Compound, Symmetry, System, lab value, Functional, Remark, Result
Ti2AlC0.75N0.25, P63/mmc, random alloy, -, r2SCAN meta-GGA, -, ΔH_mix -9.1 meV per atom; enthalpic interaction parameter -0.195 eV per shared site; crystal density 4.11 g/cm^3; volume expansion relative to Vegard's rule 0.0 %
FePd7(110) surface, "Fm-3m, cubic", "top layer 4 Pd, then FePd3", -, r2SCAN meta-GGA, -, WF 4.61 eV
AgAs2Sm(001) surface, "P4/nmm, tetragonal", "top layer a half layer of As, then Sm", -, r2SCAN meta-GGA, -, WF 5.07 eV
BeCdSe2, "Pna21, orthorhombic", "Li at the Be position, in the growth that favours it most", -, r2SCAN with HSE06 band edges, further charges may be stable, defect formation enthalpy with the Fermi energy at midgap 0.03 eV
CoPSe, Pbca, "(100) surface, ending in PSe over Co, from the bulk band edges", -, HSE06 hybrid DFT, -, ionization energy 5.75 eV
Al6F21NaRb2, "C2, monoclinic", -, volume = 13.17 Å³/atom (diffraction), r2SCAN meta-GGA, -, cell volume per atom 13.1 A^3/atom
alpha-PbO2-type F2Mg, -, -, F2Mg (P42/mnm): band gap = 12.4 eV (reflectance), r2SCAN meta-GGA, -, theoretical band gap 8.27 eV
AlF6Fe(01-12) surface, "R-3, rhombohedral", "top layer F, then 2 F", -, r2SCAN+U, -, atom-projected moment m of the Fe atoms closest to the surface 4.03 μ_B
C15 Co2Y(111) surface, -, "top layer a half layer of Co, then Y", -, r2SCAN meta-GGA, -, atom-projected moment m of the Co atoms closest to the surface 1.91 μ_B; atom-projected moment m of the Y atoms closest to the surface 0.28 μ_B
ZrRhBi, F-43m, "(111) surface, ending in Bi over Rh, from the bulk band edges", -, r2SCAN meta-GGA, -, ionization energy 4.67 eV
Be2N3P, "Cmc21, orthorhombic", "H in an interstitial position, in the growth that favours it most", -, r2SCAN with HSE06 band edges, -, "E_f(q = +1, E_F = E_VBM) -0.82 eV; E_f(q = -1, E_F = E_VBM) 7.27 eV"
epsilon-Bi2O3, Pccn, "(100) surface, ending in Bi over O, from the bulk band edges", -, r2SCAN meta-GGA, -, ionization energy 5.11 eV
As2O6Sr, "P-31m, trigonal", As self-interstitial, -, r2SCAN with HSE06 band edges, -, unpaired electron count at charge +5 0.00; unpaired electron count at charge +3 0.00; unpaired electron count at charge +1 0.00; unpaired electron count at charge 0 1; unpaired electron count at charge -1 0.00
SnYb2(10-10) surface, "P63/mmc, hexagonal", "top layer YbSn, then 2 Yb", -, r2SCAN meta-GGA, -, outward displacement of the outermost Yb atoms relative to the slab centre 0.19 Å; outward displacement of the outermost Sn atoms relative to the slab centre -0.11 Å
GeIrSc(101) surface, "Pnma, orthorhombic", "top layer ScGe, then Sc", -, r2SCAN meta-GGA, -, direction-averaged surface stress (tensile positive) 0.1 N/m
anatase O2Ti, "I41/amd, tetragonal", Mg at the Ti position adjacent to H in an interstitial position, -, HSE06 hybrid DFT, the host may rearrange around Mg_Ti–H_i(+2); shallow levels aren't counted, maximum stable charge 2 e